We ran GGA-PBEsol on Nb2CoNiSi2 in R-3m and found that its volume is 15.1 Å³ per atom.
We ran GGA-PBE on RuAl₂ intermetallic in I4/mmm, No. 139 (-1.5% uniaxial strain along [100], other dimensions held) and found that its lowest q = 0 optical phonon frequency ν_opt (minus sign if imaginary) is 251.3 cm-1.
When the yttrium niobium oxide YNbO₄ in P2₁, No. 4 is calculated with HSE06, the calculated E_g is 4.09 eV. Measurements on YNbO4 (C2/c) find a band gap of 4.1 eV.
We ran GGA-PBE on As2S2Te in I41md and found that its volume is 30.3 Å³ per atom.
When BeO in P42/mnm is calculated with r²SCAN, the volume is 7.1 Å³ per atom. When it is measured, the volume is 6.97 Å³/atom (diffraction).
When ZrTiGeSi3 in C2 is calculated with LDA, the electronic DOS in a window of about ±0.2 eV centered on the Fermi energy is 0.347 states/eV per atom.
When rock-salt YN in Fm-3m is calculated with GGA-PBE, the calculated E_g^dir is 0.572 eV. In experiments on it, the smallest direct gap is 1.45 eV (powder, optical absorption edge).
When In₃GaSe₃S in P3m1, No. 156 (-0.5% biaxial strain in the (0001) plane) is calculated with PET-OMAD-S+D3(BJ) (machine-learned potential), the total energy per atom referenced to zero strain is 0.373 meV/atom and the average in-plane stress (σ_xx + σ_yy)/2 (tensile > 0) is -0.476 GPa.